| Crystal | Space group | System | Theory | Atomic volume [Å3/atom] | measured |
|---|---|---|---|---|---|
| Sc0.5Y0.5Al3 | Pm-3m | random alloy | DFT (r2SCAN) | 18.1 | - |
| Sr<sub>1.5</sub>Ca<sub>1.5</sub>SiO | Pnma, No. 62 | random alloy | r2SCAN+rVV10 | 22.9 | - |
| Sr3(BO3)2 | R-3c | - | DFT (r2SCAN) | 13.5 | volume = 13.48 Å³/atom (diffraction) |
| Ru<sub>x</sub>Cr<sub>1−x</sub>Si (x = 0.75) | P2<sub>1</sub>3, No. 198 | random alloy | DFT (r2SCAN) | 12.9 | - |
| rhombohedral Ba<sub>2</sub>Rh<sub>2</sub>Zn | R-3m, No. 166 | - | r2SCAN+rVV10 | 32.4 | - |
| monoclinic Ti<sub>3</sub>O<sub>5</sub> | P2/c, No. 13 | - | r2SCAN+U | 10.9 | volume = 10.72 Å³/atom (150 K, diffraction) |
| rhombohedral CeOI<sub>2</sub> | R3m, No. 160 | - | r2SCAN+rVV10 | 27.2 | - |
| Ag<sub>2</sub>Zn<sub>0.25</sub>Fe<sub>0.75</sub>SiS<sub>4</sub> | Pc, No. 7 | random alloy | DFT (r2SCAN) | 20.8 | - |
| CuGa<sub>x</sub>B<sub>1−x</sub>S<sub>2</sub> (x = 0.25) | I-42d, No. 122 | random alloy | DFT (r2SCAN) | 15.1 | - |
| monoclinic CuCo<sub>3</sub>(PO<sub>4</sub>)<sub>4</sub> | Pm, No. 6 | - | DFT (r2SCAN) | 11.3 | - |
| monoclinic TlTaOBr<sub>4</sub> | C2, No. 5 | - | r2SCAN+rVV10 | 26.8 | - |
| Gd<sub>x</sub>Ho<sub>1−x</sub>TaO<sub>4</sub> (x = 0.25) | P2/c, No. 13 | random alloy | DFT (r2SCAN) | 12.2 | - |
| α-TcCl<sub>3</sub> | - | - | r2SCAN+rVV10 | 25.0 | volume = 24.70 Å³/atom (140 K, diffraction) |
| Ta0.5W0.5 | Im-3m | random alloy | DFT (r2SCAN) | 16.8 | - |
| InDyO<sub>3</sub> | Ia-3, No. 206 | random alloy | DFT (r2SCAN) | 14.0 | - |
| cubic perovskite CsHgF<sub>3</sub> | - | - | DFT (r2SCAN) | 19.3 | volume = 19.09 Å³/atom (diffraction) |
| hexagonal W<sub>2</sub>SeS<sub>3</sub> | P-6m2, No. 187 | - | r2SCAN+rVV10 | 18.7 | - |
| GaF3 | R-3c | - | DFT (r2SCAN) | 11.5 | volume = 11.77 Å³/atom (293 K, diffraction) |
| Zr4CN3 | Pm-3m | - | DFT (r2SCAN) | 12.3 | - |
| Zr<sub>x</sub>Mo<sub>1−x</sub>S<sub>2</sub> (x = 0.619) | P-3m1, No. 164 | random alloy | r2SCAN+rVV10 | 21.2 | - |
| Al2W3O12 | Pbcn | - | DFT (r2SCAN) | 15.4 | - |
| ZnIn<sub>2</sub>Se<sub>3</sub>Te | I-4, No. 82 | random alloy | r2SCAN+rVV10 | 28.5 | - |
| stannite-type CuZn<sub>2</sub>GaS<sub>4</sub> | - | - | DFT (r2SCAN) | 19.1 | volume = 19.03 Å³/atom (299 K, diffraction) |
| triclinic CuSb<sub>6</sub>O<sub>8</sub>(SO<sub>4</sub>)<sub>2</sub> | P-1, No. 2 | - | r2SCAN+rVV10 | 14.5 | volume = 14.58 Å³/atom (293 K, diffraction) |